1. BeZnS2 [P3m1], +1.5% biaxial strain in the (0001) plane: LDA calculated direct band gap 3.068 eV
2. ordered Ta$_{0.75}$Nb$_{0.25}$C [P4/mmm, No. 123]: PBEsol formation energy -0.7 eV per atom
3. SrI$_2$ [Fm$\bar{3}$m, No. 225]: PW91 cell volume per atom 44 Å3/atom; vs measured: SrI2 (Pbca): volume 41.18 Å³/atom (diffraction)
4. ordered Sc$_{0.5}$Al$_{0.5}$N [P3m1, No. 156], (0001) plane strained biaxially by +2.4%, remaining dimensions unchanged: HSE06 calculated energy band gap 4.2 eV
5. normal spinel MgAl$_2$O$_4$: PBEsol hole effective mass (harmonic mean over directions) 2.479 m_0
6. ReAl$_2$ [P6$_3$/mmc, No. 194]: LDA cell volume per atom 16 Å3/atom
7. AuIn2 [Fm-3m], +1.6% biaxial strain in the (001) plane, other dimensions held: PET-OMat-S (machine-learned potential) strain energy E$_s$ 3.704 meV per atom, average in-plane normal stress (+ tensile, − compressive) 1.282 GPa
8. SiC [Cmmm, No. 65], [010], [100] shear strain component = +2.25%: GFN1-xTB (tight binding) strain energy E$_s$ 0.321 meV per atom, shear stress component 0.303 GPa
9. hcp Mg: PBEsol a-axis lattice constant 3.178 Å, lattice constant c 5.146 Å, D$_{calc}$ 1.793 g/cc, average distance from each atom to its closest neighbor 3.160 Å, average distance from Mg to its 12 nearest neighbors 3.169 Å; vs measured: a = 3.21, c = 5.21 Å (hcp, 298 K), density 1.738 g/cm³ (hcp, 293 K)
10. rock-salt YS [Fm$\bar{3}$m, No. 225], uniaxially strained by -1% along [110]: PBEsol D$_{calc}$ 4.947 g/cc, average distance from each atom to its closest neighbor 2.727 Å, shortest S nearest-neighbour distance 2.727 Å, first-shell S bond distance (max.) 2.731 Å, mean strain normal to the load axis 0.390 %; vs measured: unstrained YS (cubic, Fm-3m): density 4.92 g/cm³
11. Sc$_2$Al$_5$Rh [I4/mmm, No. 139]: PBEsol longitudinal sound velocity v$_l$ (polycrystalline) 7.056 km s⁻¹, shear sound speed (polycrystalline) 4.198 km s⁻¹, elastic Debye temperature θ$_D$ 545.8 K
12. hcp Ag [P6$_3$/mmc, No. 194], uniaxially strained by +1% along [1$\bar{1}$00]: PBEsol cell volume per atom 17 Å3/atom; vs measured: unstrained Ag (P63/mmc): volume 17.81 Å³/atom (diffraction)
13. zinc-blende AlP, pressure: 3 GPa: PBE calculated energy band gap 1.5 eV; vs measured: AlP (F-43m) at ambient pressure: band gap 2.45 eV (300 K, indirect)
14. CdZn [Fd-3m]: WC electronic DOS in a window of about ±0.2 eV centered on the Fermi energy 0.361 states/eV per atom, ⟨v$_F$⟩ 15.32 10⁵ m/s
15. β-BeO: PBEsol on HSE06 bands with spin–orbit coupling μ$_n$ (directional avg., T = 300 K) 452.6 cm²/Vs, in-plane (basal) electron mobility at 300 K 423.6 cm²/Vs, c-axis component of the electron mobility tensor at 300 K 510.9 cm²/Vs
16. ScInGaN$_3$ [P3m1, No. 156]: PBEsol hole effective mass (harmonic mean over directions) 0.647 m_0, Voigt–Reuss–Hill shear modulus 106.3 GPa, E$_{VRH}$ 271.7 GPa, elastic constant C$_{11}$ 377.4 GPa, elastic constant C$_{12}$ 139.1 GPa